r2SCAN meta-GGA gives Nb(W) in cubic tungsten trioxide [Im-3, no. 204] (1/8 substitution) a computed largest gap near EF of 0.809 eV and a computed ε(lowest unoccupied) − ε(highest occupied) of 0.000 eV. Experiment gives undoped WO3 (phase not stated) a band gap of 2.8 eV (orthorhombic).
r2SCAN meta-GGA gives Vac(Ru) (q = 0) (site 7 of 8) in orthorhombic RhRu11 [Amm2, no. 38] (36-atom host supercell, Ru-rich regime) a defect formation energy of 2.79 eV.
RPBE predicts that a tetragonal AlNaGe(100) slab [P4/nmm, no. 129] (d_slab = 8.4 Å) has a work function φ of 3.12 eV.
DFT (PBEsol) gives Ag(Cu) (site 1 of 2) in tetragonal HfZnCu2S4 [I-4, no. 82] (1/8 substitution) a lattice parameter a of 5.359 Å, a c of 10.88 Å, a mean dopant-site bond length (CN = 4) of 2.474 Å and a change in average atomic volume of 1.614 %.
DFT (PBEsol) predicts that Co3Ir [Pm-3m] has a mean density of states in a window of roughly ±0.4 eV centred on EF of 1.543 states/eV per atom, a near-EF spin polarization of -5.83 %, a VRH shear modulus G of 154.1 GPa, an E_VRH of 376.9 GPa, a maximum local spin moment of 1.049 μ_B and a mixing energy relative to Ir and Co in the Fm-3m structure of 29.23 meV/atom.
DFT (PBEsol) gives a cubic zirconium(111) slab [Fm-3m, no. 225] (d_slab = 12.9 Å) a computed E_gap of 0.00 eV. In the lab, bulk Zr (P63/mmc) shows a band gap of 0 eV (a metal, no gap).
RPBE gives an orthorhombic VNb2N3(100) slab [Pmn21, no. 31] (d_slab = 8.7 Å) (remark: doubtful: it includes the strain energy of another functional's geometry) a γ_surf of 2.58 J m⁻².
HSE06@PBE predicts that a monoclinic Zn5HgTe6(010) slab [Cm, no. 8] (d_slab = 19.5 Å) has an IP of 5.49 eV.
PBE+D3(BJ) predicts that a 2D form of monoclinic ordered Hf0.75Zr0.25Se2 [C2/m, no. 12] (2-layer-thick film) has an IP of 5.45 eV.
revPBE+D3(BJ) gives a sheet of Mg2SnBr6 [C2/m] (2 layers) a computed minimum direct energy gap of 3.234 eV.
DFT (PBEsol) predicts that tetragonal Bi2HfSrSb4 [P4/mmm, no. 123] has an E_f of -0.25 eV/atom.
DFT (PBEsol) gives Vac(As) (q = 0) in chalcopyrite BeSiAs2 (32-atom simulation cell) a net μ_spin per cell of 0.926 μ_B and a maximum local spin moment of 0.104 μ_B.
LDA (VWN) gives CsRbSr2Cl6 [Amm2] (remark: doubtful: it includes the strain energy of another functional's geometry) an energy of mixing ΔE_mix (reference states: CsSrCl3 and RbSrCl3, both in space group Cmcm) of 0.784 meV/atom.
DFT (PBEsol) gives Vac(Ag) (q = 0) in β′-CdAg (32-atom host supercell, Ag-rich regime) a defect formation energy of 0.46 eV.
DFT-LDA gives a (110) film of TaB (about 11 Å thick, with Hf for the outermost Ta) a work function φ of 3.98 eV.
AM05 predicts that Fe(Ir) in orthorhombic Ir2CoPdSi8 [Cmmm, no. 65] (1/4 substitution) has a mean density of states in a window of roughly ±0.4 eV centred on EF of 0.326 states/eV per atom.
r2SCAN+rVV10 gives monoclinic Sn2GeSe6 [C2/m, no. 12] (remark: doubtful: it includes the strain energy of another functional's geometry) an E_f of -0.34 eV/atom.
r2SCAN meta-GGA predicts that a hexagonal gadolinium oxide(0001) slab (d_slab = 5.8 Å) (remark: doubtful: it includes the strain energy of another functional's geometry) has a γ_surf of 0.88 J m⁻².
DFT (PBE) gives Vac(Na) (q = 0) (6-fold site) in tetragonal sodium tetrasulfide [I-42d, no. 122] (24-atom simulation cell) an average displacement of first-nearest-neighbor atoms away from the defect site of 0.103 Å and a maximum host-atom displacement of 0.384 Å.
DFT (PBEsol) predicts that Pd(Zn) (q = 0) in tetragonal PbZnPdRu [P4mm, no. 99] (32-atom simulation cell) has a mean density of states in a window of roughly ±0.4 eV centred on EF of 0.539 states/eV per atom.
LDA+U predicts that a 2D form of CdCl2-type nickel chloride (3-layer-thick film) has a magnetic moment of 0.67 μB/atom.
DFT (PBE) gives a rhombohedral PtRh(10-10) slab [R-3m, no. 166] (d_slab = 5.5 Å) a work function φ of 5.07 eV.
LAK predicts that H(i) (q = 0) in hexagonal zirconium nitride [P63/mmc, no. 194] (36-atom supercell at +0.8% (0001) epitaxial strain) has a mean density of states in a window of roughly ±0.4 eV centred on EF of 0.230 states/eV per atom.
PBE+D3(BJ) gives Ga(Se) (q = 0) (site 1 of 2) in trigonal ordered GaSe0.5S0.5 [P-3m1, no. 164] (48-atom simulation cell) (remark: doubtful) a net μ_spin per cell of 0.122 μ_B and a maximum local spin moment of 0.014 μ_B.
r2SCAN meta-GGA gives monoclinic Pt4ZrLu [C2/m, no. 12] (remark: doubtful: it includes the strain energy of another functional's geometry) an E_f of -1.02 eV/atom.
DFT-LDA gives a 2D form of monoclinic ReMo2S5Se [Cm, no. 8] (2-layer-thick film) a cleaving energy of 0.39 J m⁻².
PBE+D3(BJ) gives monoclinic MoWS2Se2 [Pm, no. 6] an E_f of -0.81 eV/atom.
PET-MAD-S 1.6 (machine-learned potential) gives tetragonal ordered Hf0.8Ti0.2N [I4/mmm, no. 139] a VRH shear modulus G of 131.5 GPa, an E_VRH of 331.4 GPa, a C11 of 402.5 GPa, a C12 of 206.4 GPa, a C13 of 96.75 GPa and a C33 of 469.1 GPa.
DFT (PBEsol) gives Ta(Mo) (q = 0) (14-fold site) in orthorhombic Mo2WTa3 [Amm2, no. 38] (36-atom simulation cell) a mean density of states in a window of roughly ±0.4 eV centred on EF of 0.718 states/eV per atom.
DFT (PBE) gives a trigonal Cd2SnSe2Te(11-20) slab [P3m1, no. 156] (d_slab = 4.2 Å) (remark: doubtful: it includes the strain energy of another functional's geometry) a γ_surf of 0.09 J m⁻².
DFT (PBEsol) gives Sn(Ge) (site 2 of 2) in G-phase Ni16Hf6Ge7 (1/7 substitution) a mean density of states in a window of roughly ±0.4 eV centred on EF of 0.603 states/eV per atom.
DFT (PBE) gives α-gallium oxide [R-3c, no. 167] a computed E_gap of 2.68 eV. In the lab, it shows a band gap of 5.1 eV (α, corundum).